Computed values

[PBE+U] NaPbVO4 (Pnma): largest local spin magnetic moment μ_spin = 0.000 μ_B
[GGA-PBE] Ti3RuFe4C2 (P4/mbm): largest local spin magnetic moment μ_spin = 0.000 μ_B
[PBE+U] Gd2Ru3Tl9 (Cmcm): largest local spin magnetic moment μ_spin = 6.980 μ_B
[GGA-PBE] MnSi12C2 (Imma): largest local spin magnetic moment μ_spin = 0.000 μ_B
[LDA+U] Li3SbNi2O6 (C2/c): largest local spin magnetic moment μ_spin = 1.639 μ_B [observed: Li3SbNi2O6 (C2/m): ordered moment = 1.62 μB (for Ni, low-temperature neutron powder diffraction)]
[PBEsol+U] VAlS3 (R32): largest local spin magnetic moment μ_spin = 1.957 μ_B
[GGA-PBEsol] Bi2RuFeO6 (R3): largest local spin magnetic moment μ_spin = 3.598 μ_B
[GGA-PBE] Li2CdMn3O8 (R-3m), +1.5% (11-20) biaxial strain: largest local spin magnetic moment μ_spin = 2.493 μ_B, strain energy per atom = 2.852 meV per atom, average in-plane stress (σxx + σyy)/2 (tensile > 0) = 2.632 GPa